At the r²SCAN level, Mo₂CrPdN in P4/mmm, #123 (remark: doubtful) shows a net magnetic moment μ of 0.25 μB/atom. At the r²SCAN level, NbPt₃Ni₈ in P3m1, #156 shows a unit-cell edge length a of 4.707 Å and a c of 7.597 Å. According to vdW-DF2, a (001) surface slab of Ta₅Mo₂ (approx. thickness: 14 Å, orientation: {310} (parent cubic basis), substitution: Hf for outermost Ta) has an E_vac − EF of 3.80 eV. At the r²SCAN level, YCuAs₂ in I4/mmm, #139 shows a volume of 18.7 A^3/atom. As measured, YCuAs2 (P4/nmm) has a volume of 18.67 Å³/atom (293 K, diffraction).